Calculations on monoclinic VBiO5 [C2/c, #15] with PBEsol (remark: doubtful) yield a relative permittivity εr (electronic contribution, averaged over directions) of 5.120 and a zero-frequency electronic refractive index (directional average) of 2.263.
With PBEsol, we obtain for monoclinic Cs2ThAu2Te4 [C2/m, #12] (remark: doubtful) a relative permittivity εr (electronic contribution, averaged over directions) of 7.605 and a zero-frequency electronic refractive index (directional average) of 2.758.
Calculations on AgPO3 [C2/m] with PBEsol (remark: doubtful) yield a relative permittivity εr (electronic contribution, averaged over directions) of 4.484 and a zero-frequency electronic refractive index (directional average) of 2.118.
Calculations on monoclinic Cs2KTl3I6 [Cm, #8] with r2SCAN yield a relative permittivity εr (electronic contribution, averaged over directions) of 3.591 and a zero-frequency electronic refractive index (directional average) of 1.895.
With r2SCAN+D3(BJ)-ATM, we obtain for zinc-blende ScN [F-43m] a relative permittivity εr (electronic contribution, averaged over directions) of 6.062, a zero-frequency electronic refractive index (directional average) of 2.462 and a ne − no of 0.000. When ScN (Fm-3m) is measured, the electronic permittivity is 8.3 (film, spectroscopic ellipsometry) and the refractive index is 2.46.
With PBEsol, we obtain for rhombohedral CsIrTe2 [R-3m, #166] (ε_[0001] = +0.75%, uniaxial) (remark: doubtful) a relative permittivity εr (electronic contribution, averaged over directions) of 13.38 and a zero-frequency electronic refractive index (directional average) of 3.657.
Calculations on monoclinic KAlS2 [C2, #5] with r2SCAN yield a relative permittivity εr (electronic contribution, averaged over directions) of 2.937 and a zero-frequency electronic refractive index (directional average) of 1.714.
Calculations on hexagonal CuCNS [P6_3mc, #186] (-1% biaxial strain parallel to (10-10)) with r2SCAN+D3(BJ)-ATM yield a relative permittivity εr (electronic contribution, averaged over directions) of 4.607 and a zero-frequency electronic refractive index (directional average) of 2.147.
Calculations on monoclinic Fr2Na3Cl5 [C2/m, #12] with r2SCAN+D3(BJ)-ATM yield a relative permittivity εr (electronic contribution, averaged over directions) of 2.464 and a zero-frequency electronic refractive index (directional average) of 1.570.
With r2SCAN, we obtain for monoclinic CdPbSe2 [C2/m, #12] (remark: doubtful) a relative permittivity εr (electronic contribution, averaged over directions) of 13.61 and a zero-frequency electronic refractive index (directional average) of 3.690.
With r2SCAN, we obtain for monoclinic K3RbAu2P2 [Pm, #6] (remark: doubtful) a relative permittivity εr (electronic contribution, averaged over directions) of 6.034 and a zero-frequency electronic refractive index (directional average) of 2.456.
With LDA, we obtain for trigonal BaPbSO6 [P312, #149] a relative permittivity εr (electronic contribution, averaged over directions) of 4.268, a zero-frequency electronic refractive index (directional average) of 2.066 and a ne − no of -0.363.